CuAl2Se4 [I-42m]; r²SCAN; lattice parameter along the a axis: 5.296 Å; c-axis lattice parameter: 11.66 Å; D_calc: 4.401 g/cm3; average nearest-neighbour interatomic distance: 2.401 Å; shortest nearest-neighbor distance: 2.399 Å
ordered Hf1.5Zr0.5Co [Pmc21], Au substituting for Co (AuCo) (next to 5 Hf and 2 Zr), 1 out of 8; r²SCAN; lattice parameter along the a axis: 4.416 Å; length of lattice vector b: 7.852 Å; c-axis lattice parameter: 6.397 Å; average of the 7 shortest interatomic distances from the doping site: 2.802 Å; relative change in mean atomic volume: 2.247 %
Ir2Ni3Cu3Al8 [P4mm], Ag substituting for Cu (next to 8 Al, 1 Cu and 5 Ir), 1 in 6; r²SCAN; lattice parameter along the a axis: 4.154 Å; c-axis lattice parameter: 11.92 Å; average of the 14 shortest interatomic distances from the doping site: 2.793 Å; relative change in mean atomic volume: 1.338 %
La6SiGe2Se3 [P-1]; r²SCAN; lattice parameter along the a axis: 4.394 Å; length of lattice vector b: 8.812 Å; c-axis lattice parameter: 9.844 Å
BaInO3 [Pm-3m], Cd substituting for In (CdIn), 1 out of 7; r²SCAN; lattice parameter along the a axis: 4.214 Å; average of the 6 shortest interatomic distances from the doping site: 2.093 Å; relative change in mean atomic volume: -0.308 %
Zr2ZnPd8Ag [I4mm], far configuration; r²SCAN; lattice parameter along the a axis: 5.716 Å; c-axis lattice parameter: 23.19 Å; shortest Zn···Zn pair distance d_min: 5.584 Å
Zr5Si4 [P63/mcm], In substituting for Si (InSi) (13-fold site), 1 out of 16; r²SCAN; lattice parameter along the a axis: 8.256 Å; c-axis lattice parameter: 5.676 Å; average of the 13 shortest interatomic distances from the doping site: 3.120 Å; relative change in mean atomic volume: 1.410 %
Zn2Pt19Ag15 [Cm], intermediate defect pair; r²SCAN; lattice parameter along the a axis: 9.321 Å; length of lattice vector b: 8.369 Å; c-axis lattice parameter: 14.87 Å; shortest Zn···Zn pair distance d_min: 3.764 Å
Pd2B [Pnnm], Al substituting for Pd (AlPd), 1 out of 16; r²SCAN; lattice parameter along the a axis: 4.585 Å; length of lattice vector b: 5.264 Å; c-axis lattice parameter: 3.174 Å; average of the 3 shortest interatomic distances from the doping site: 2.301 Å; relative change in mean atomic volume: 0.600 %
Ti3Co2Li3 [P-62m]; r²SCAN (remark: doubtful); lattice parameter along the a axis: 6.856 Å
Sr6Zn5Al [P2/m], Pb substituting for Al (PbAl), 1 out of 4; r²SCAN; lattice parameter along the a axis: 5.494 Å; length of lattice vector b: 7.890 Å; c-axis lattice parameter: 8.696 Å; average of the 14 shortest interatomic distances from the doping site: 3.638 Å; relative change in mean atomic volume: 0.609 %
pyrite-type SiN2; HSE06; lattice parameter along the a axis: 4.419 Å; D_calc: 4.317 g/cm3; average nearest-neighbour interatomic distance: 1.598 Å; shortest nearest-neighbor distance: 1.454 Å; vs measured: a = 4.437 Å
HfTaNb2C4 [R3m], O substituting for C (OC) (next to 3 Hf and 3 Nb), 1 out of 16; r²SCAN; lattice parameter along the a axis: 3.191 Å; c-axis lattice parameter: 31.28 Å; average of the 6 shortest interatomic distances from the doping site: 2.356 Å; relative change in mean atomic volume: 0.002 %
Mg5Pd4Ni [P4/mmm], Co substituting for Pd (CoPd) (next to 8 Mg, 1 Ni and 5 Pd), 1 out of 16; r²SCAN; lattice parameter along the a axis: 3.149 Å; c-axis lattice parameter: 15.30 Å; average of the 14 shortest interatomic distances from the doping site: 2.856 Å; relative change in mean atomic volume: -0.766 %
ordered MgSe0.5Te0.5 [P4/mmm]; r²SCAN; lattice parameter along the a axis: 4.057 Å; c-axis lattice parameter: 5.718 Å
Ag3Al5 [P3m1], Zn substituting for Al (ZnAl) (site 6 of 10), x_Zn = 3.33%; r²SCAN (remark: doubtful: differences from other cells or methods may come from unequal k-meshes, smearings or other settings); lattice parameter along the a axis: 2.893 Å; c-axis lattice parameter: 36.16 Å; average of the 12 shortest interatomic distances from the doping site: 2.852 Å; relative change in mean atomic volume: -0.206 %
FeIr3 [P4/mmm], Ca substituting for Fe (CaFe), 1 out of 8; PBEsol; lattice parameter along the a axis: 3.795 Å; c-axis lattice parameter: 3.796 Å; average of the 12 shortest interatomic distances from the doping site: 2.768 Å; relative change in mean atomic volume: 2.275 %
In7GaP7As [Pm]; r²SCAN; lattice parameter along the a axis: 7.188 Å; length of lattice vector b: 4.142 Å; c-axis lattice parameter: 13.63 Å
IrNiO4 [I41md]; PBEsol; lattice parameter along the a axis: 6.215 Å; c-axis lattice parameter: 6.059 Å; D_calc: 8.937 g/cm3; average nearest-neighbour interatomic distance: 1.894 Å; shortest nearest-neighbor distance: 1.891 Å
RuCo5Ni [R3m]; r²SCAN; lattice parameter along the a axis: 2.532 Å; c-axis lattice parameter: 42.96 Å; D_calc: 9.490 g/cm3; average nearest-neighbour interatomic distance: 2.482 Å; shortest nearest-neighbor distance: 2.464 Å
NiNbGe2 [P4/nmm]; PBEsol; lattice parameter along the a axis: 3.652 Å; c-axis lattice parameter: 8.734 Å; D_calc: 8.463 g/cm3; average nearest-neighbour interatomic distance: 2.505 Å; shortest nearest-neighbor distance: 2.362 Å
Rb2Cu2TiTe4 [C222], Mn substituting for Cu (MnCu) (site 2 of 2), 1 out of 8; r²SCAN; lattice parameter along the a axis: 6.148 Å; length of lattice vector b: 14.83 Å; c-axis lattice parameter: 6.176 Å; average of the 4 shortest interatomic distances from the doping site: 2.713 Å; relative change in mean atomic volume: 0.985 %
Nb2W2S5Se3 [Pm], Sb substituting for Se (site 1 of 3), 1 in 6; r2SCAN+D3(BJ); lattice parameter along the a axis: 5.735 Å; length of lattice vector b: 3.261 Å; c-axis lattice parameter: 12.78 Å; average of the 3 shortest interatomic distances from the doping site: 2.865 Å; relative change in mean atomic volume: 1.294 %
LaCoN3 [C2/m], Fe substituting for Co (FeCo), x_Fe = 25%; r²SCAN (remark: doubtful); lattice parameter along the a axis: 10.75 Å; length of lattice vector b: 4.034 Å; c-axis lattice parameter: 7.457 Å; average of the 3 shortest interatomic distances from the doping site: 1.795 Å; relative change in mean atomic volume: 0.312 %
La3Pt8Ni [R-3m], Zr substituting for La (ZrLa) (20-fold site), 1 out of 12; r²SCAN; lattice parameter along the a axis: 5.434 Å; c-axis lattice parameter: 26.40 Å; average of the 20 shortest interatomic distances from the doping site: 3.391 Å; relative change in mean atomic volume: -0.633 %
Gd2ZnO4 [C2/m], Al substituting for Zn, 1 in 4; PBEsol; lattice parameter along the a axis: 13.27 Å; length of lattice vector b: 3.659 Å; c-axis lattice parameter: 9.593 Å; average of the 2 shortest interatomic distances from the doping site: 1.759 Å; relative change in mean atomic volume: 0.196 %
La2PtGe3 [Pmm2], Sr substituting for La (next to 8 Ge and 4 Pt), 1 in 8; r²SCAN; lattice parameter along the a axis: 4.336 Å; length of lattice vector b: 4.421 Å; c-axis lattice parameter: 7.332 Å; average of the 12 shortest interatomic distances from the doping site: 3.330 Å; relative change in mean atomic volume: 0.532 %
Ti2TaZn6 [P6/mmm]; r²SCAN; lattice parameter along the a axis: 7.302 Å; c-axis lattice parameter: 2.911 Å
Ti3Cu4 [I4/mmm]; r²SCAN; lattice parameter along the a axis: 3.114 Å; c-axis lattice parameter: 19.79 Å; vs measured: a = 3.126 Å (Ti3Cu4 type)
Zr2TiVTe8 [C2/m]; r2SCAN+D3(BJ); lattice parameter along the a axis: 27.09 Å; length of lattice vector b: 3.855 Å; c-axis lattice parameter: 6.737 Å; D_calc: 6.346 g/cm3; average nearest-neighbour interatomic distance: 2.821 Å; lattice angle β of the conventional cell: 104.4 °
CaGa3Al [I4mm], Cd substituting for Al (CdAl), 1 out of 9; r²SCAN; lattice parameter along the a axis: 4.335 Å; c-axis lattice parameter: 10.80 Å; average of the 5 shortest interatomic distances from the doping site: 2.668 Å; relative change in mean atomic volume: 0.508 %
BaTl2S2 [R-3m]; r2SCAN+rVV10; lattice parameter along the a axis: 4.388 Å; c-axis lattice parameter: 27.80 Å